DFT results

Formula, Symmetry, Method, Remark, Result, experiment
Ag₃AuTeSe, R3, r²SCAN+D4, doubtful: it includes the strain energy of another functional's geometry, energy of mixing from Ag3AuSe2 and Ag3AuTe2 in the R32 structure -0.951 meV/atom, -
NaBaBiWO₆, F4̄3m, BLYP, doubtful: it includes the strain energy of another functional's geometry, energy of formation -2.1 eV per atom, -
ZnSnO₃, Amm2, WC, -, theoretical band gap 0.5 eV, "ZnSnO3 (R-3): optical gap = 3.7 eV (at an unstated temperature, by optical absorption)"
LuHfSbO₆, P312, r²SCAN, -, lattice constant a 5.315 Å; lattice constant c 4.727 Å; density 8.201 g/cm³; mean distance to the nearest neighbour 2.033 Å, -